Computed values

PBEsol run on NbCo2Mo (P4mm) (remark: without LO-TO splitting) finished: top optical phonon = 244 cm⁻¹
PBE run on R8 Si (R-3) (remark: without LO-TO splitting) finished: top optical phonon = 469 cm⁻¹ [experimental value: Si (diamond, Fd-3m): highest zone-centre phonon = 520.2 cm⁻¹ (single crystal, 298 K, Raman scattering)]
r2SCAN+rVV10 run on BN (P-6m2) (remark: without LO-TO splitting) finished: top optical phonon = 1367 cm⁻¹ [experimental value: BN (hexagonal, AA' stacking, P63/mmc): highest zone-centre phonon = 1367 cm⁻¹ (infrared spectroscopy)]
PBE run on CuAlCr4S8 (F-43m), +1.5% isotropic strain within the (001) plane (remark: without LO-TO splitting) finished: top optical phonon = 389 cm⁻¹
LAK run on NbP (I41md), at p = 7.5 GPa (remark: without LO-TO splitting) finished: top optical phonon = 396 cm⁻¹ [experimental value: NbP (non-centrosymmetric body-centred tetragonal (NbAs type), I41md) at ambient pressure: highest zone-centre phonon = 389.2 cm⁻¹ (single crystal, 300 K, polarized micro-Raman)]
PBEsol run on Li3As (P63/mmc) (remark: without LO-TO splitting) finished: top optical phonon = 464 cm⁻¹
PBEsol run on low quartz (SiO2), (0001) plane strained biaxially by +2%, remaining dimensions unchanged (remark: without LO-TO splitting) finished: top optical phonon = 1148 cm⁻¹ [experimental value: unstrained SiO2 (P3221): highest zone-centre phonon = 1157 cm⁻¹ (1.5 K, infrared reflectivity fit)]
PBE run on rock-salt ScSe (Fm-3m), uniaxial [111] strain of +2.4%, laterally clamped (remark: without LO-TO splitting) finished: top optical phonon = 217 cm⁻¹
PET-MAD-S 1.6 (machine-learned potential) run on Pd2NBr (P42) (remark: without LO-TO splitting) finished: top optical phonon = 799 cm⁻¹
CHGNet 0.3.0 (machine-learned potential) run on C15 CaAl2 (Fd-3m), at p = 2 GPa (remark: without LO-TO splitting) finished: top optical phonon = 309 cm⁻¹
r²SCAN run on ordered Mo0.25W0.75 (Fm-3m), cell parameters taken from Nb3Mo (remark: without LO-TO splitting) finished: top optical phonon = 192 cm⁻¹
PBE run on ordered Sn0.5Ge0.5Pb2 (P3m1) (remark: without LO-TO splitting) finished: top optical phonon = 158 cm⁻¹
SevenNet-l3i5 (machine-learned potential) run on AgCu5Al2 (Amm2) (remark: without LO-TO splitting) finished: top optical phonon = 283 cm⁻¹
SevenNet-l3i5 (machine-learned potential) run on Ba2ZrTiS6 (Pmm2) (remark: without LO-TO splitting) finished: top optical phonon = 397 cm⁻¹
EAM (force field) run on CoPt2Ni3 (Cm) (remark: without LO-TO splitting) finished: top optical phonon = 281 cm⁻¹
PBE+D3(BJ) run on Hg2NBr (R3m) (remark: without LO-TO splitting) finished: top optical phonon = 460 cm⁻¹
PBE run on CuZnO2 (R3m) (remark: without LO-TO splitting) finished: top optical phonon = 481 cm⁻¹
PET-OMat-S (machine-learned potential) run on cubic CsSnBr3 (Pm-3m), -2% uniaxial strain along [110] (remark: without LO-TO splitting) finished: top optical phonon = 55 cm⁻¹
PBE run on RhPtPb4 (I422) (remark: without LO-TO splitting) finished: top optical phonon = 135 cm⁻¹
PBEsol run on CuPt-type In0.5Ga0.5P, [0001] axis strained uniaxially by +0.5% (remark: without LO-TO splitting) finished: top optical phonon = 349 cm⁻¹ [experimental value: unstrained In0.5Ga0.5P (alloy, F-43m): highest zone-centre phonon = 372 cm⁻¹ (infrared transmission)]
PET-OMat-S (machine-learned potential) run on YScIn2N4 (P2/m) (remark: without LO-TO splitting) finished: top optical phonon = 573 cm⁻¹
PBE run on NiSiAs (F-43m) (remark: without LO-TO splitting) finished: top optical phonon = 215 cm⁻¹
BLYP run on ZrO2 (P42/nmc), at p = 8 GPa (remark: without LO-TO splitting) finished: top optical phonon = 639 cm⁻¹ [experimental value: ZrO2 (tetragonal, P42/nmc) at ambient pressure: highest zone-centre phonon = 648 cm⁻¹ (powder, Raman spectroscopy)]
PET-MAD-S 1.6 (machine-learned potential) run on PtCu2 (P-3m1), (0001) plane strained biaxially by +1.5%, remaining dimensions unchanged (remark: without LO-TO splitting) finished: top optical phonon = 229 cm⁻¹